First-principles data

Q: What does DFT-PBEsol give for the (010) surface of TlVO3 (space group Pbcm) (16.4 Å film)?
A: The valence band maximum below the vacuum level is 6.9 eV.

Task: estimate the rev-vdW-DF2 result for a two-dimensional structure of CdI2-type HfS2 (layer number N = 1).
Answer: valence band maximum below the vacuum level 6.6 eV

Task: estimate the DFT-PBEsol result for the (100) surface of Pb2SSe (space group Pmn21) (4.3 Å film).
Answer: valence band maximum below the vacuum level 4.8 eV

Task: estimate the DFT-PBEsol result for a (010)-oriented BaGa2As2 surface (space group No. 14) (film thickness 14.8 Å).
Answer: valence band maximum below the vacuum level 3.5 eV

Q: What does DFT-PBE give for a (001)-oriented B1 CaS surface (film thickness 11.3 Å)?
A: The valence band maximum below the vacuum level is 4.9 eV.

Task: estimate the PBE0@PBE result for a (10-10)-oriented wurtzite CdS surface (space group No. 186) (film thickness 18.1 Å).
Answer: valence band maximum below the vacuum level 7.0 eV
In the lab, CdS (P63mc) shows an ionisation energy of 7.26 eV (photoemission).

Q: What does DFT-r2SCAN give for a (110)-oriented SnSeS surface (space group No. 74) (film thickness 10.6 Å)?
A: The valence band maximum below the vacuum level is 6.1 eV.

Q: What does HSE06@PBE give for a two-dimensional structure of ordered GeS0.5Se0.5 (space group No. 26) (2-layer-thick film) (remark: doubtful)?
A: The valence band maximum below the vacuum level is 4.9 eV.
Experimentally, GeS0.5Se0.5 (alloy, Pnma) has an ionisation energy of 5.6 eV (XPS).

Task: estimate the DFT-HSE06 result for a (001)-oriented rock-salt PbTe surface (space group No. 225) (film thickness 19.7 Å).
Answer: valence band maximum below the vacuum level 5.1 eV
Experiment gives PbTe (Fm-3m) an ionisation energy of 5 eV (photoemission threshold).

Task: estimate the rev-vdW-DF2 result for a two-dimensional structure of InBr (space group No. 63) (2-layer-thick film).
Answer: valence band maximum below the vacuum level 4.6 eV

Q: What does DFT (LDA) give for a (010)-oriented ordered Ga0.6Al0.4P surface (space group No. 8) (film thickness 3.8 Å)?
A: The valence band maximum below the vacuum level is 5.9 eV.

Task: estimate the DFT-PBEsol result for a (010)-oriented ordered Ge0.5Si0.5O2 surface (space group No. 65) (film thickness 9.2 Å).
Answer: valence band maximum below the vacuum level 7.6 eV

Q: What does DFT-PBE give for a (11-20)-oriented AgCuI2 surface (space group No. 156) (film thickness 6.5 Å)?
A: The valence band maximum below the vacuum level is 5.3 eV.

Q: What does DFT-PBEsol give for a (100)-oriented Ag2CeYSe4 surface (space group No. 12) (film thickness 12.3 Å)?
A: The valence band maximum below the vacuum level is 3.8 eV.

Task: estimate the DFT-HSE06 result for a two-dimensional structure of PtS2 (space group No. 164) (layer number N = 1).
Answer: valence band maximum below the vacuum level 7.1 eV

Q: What does revPBE+D3(BJ) give for a two-dimensional structure of GeAsSe (space group No. 52) (layer number N = 1)?
A: The valence band maximum below the vacuum level is 5.6 eV.